compound & space group & case & functional & average volume per atom [A^3/atom] & experimental value \\
\hline
AlInPt$_2$Zn$_4$ & P$\bar{6}$m2, no. 187 & - & r2SCAN+SOC & 16.5 & - \\
SnAl$_3$ & Pm$\bar{3}$m, no. 221 & - & PET-OMAD-S (machine-learned potential) & 18.9 & - \\
Al$_2$NbTi$_5$C$_4$ & P3m1, no. 156 & - & r2SCAN & 12.8 & - \\
TaHfC$_2$ & R$\bar{3}$m, no. 166 & - & r2SCAN & 11.7 & - \\
LaRbSTe & R3m, no. 160 & - & vdW-DF3-opt2 & 34.7 & - \\
CdMgSi$_2$As$_4$ & I$\bar{4}$, no. 82 & uniaxial strain ∥ [110]: -1.2% & PBEsol & 23.4 & - \\
Zn$_4$Au$_4$Ca$_2$SrBa & C2/m, no. 12 & - & PET-MAD-S 1.6 (machine-learned potential) & 24.2 & - \\
Al$_5$GaP$_6$ & P$\bar{4}$m2, no. 115 & - & PBEsol & 20.4 & - \\
K2BaMo2O8 & R-3m & - & r2SCAN-L & 17.0 & - \\
SnPSe & Immm, no. 71 & - & PET-OMat-S (machine-learned potential) & 29.0 & - \\
Al$_4$NbSc & F$\bar{4}$3m, no. 216 & - & r2SCAN & 16.7 & - \\
PbAgRbF$_6$ & P312, no. 149 & - & AM05 & 21.2 & - \\
osbornite (TiN) & - & (111) plane strained biaxially by -1.2% & MACE-MPA-0 (machine-learned potential) & 9.4 & unstrained TiN (Fm-3m): volume = 9.51 Å³/atom (diffraction) \\
MoTa$_5$CN$_5$ & P3m1, no. 156 & - & PBEsol & 10.6 & - \\
AlSiCN & P3m1, no. 156 & - & LDA & 10.2 & - \\
Sc$_2$MgN & R$\bar{3}$m, no. 166 & - & MS2 & 17.7 & - \\
PdCu$_2$Co$_9$ & Immm, no. 71 & - & MACE-MPA-0 (machine-learned potential) & 11.6 & - \\
monoclinic Ag$_2$CO$_3$ & - & - & PET-OMat-S+D3(BJ) (machine-learned potential) & 12.5 & volume = 12.57 Å³/atom (diffraction) \\
PtSBr$_2$ & P2$_1$/m, no. 11 & - & r2SCAN+rVV10 & 24.8 & - \\
TiSn2 & I4/mcm & - & HSE06 & 22.5 & - \\
dolomite-type BaB$_2$SnO$_6$ & - & - & PET-MAD-S 1.6 (machine-learned potential) & 12.9 & - \\
Zr$_2$SrBaO$_6$ & Imm2, no. 44 & - & r2SCAN & 14.4 & - \\
Tl$_3$La$_3$S$_3$TeSe$_2$ & Cm, no. 8 & - & PET-OMat-S (machine-learned potential) & 32.3 & - \\
In$_2$SeS & Cm, no. 8 & - & rev-vdW-DF2 & 25.4 & - \\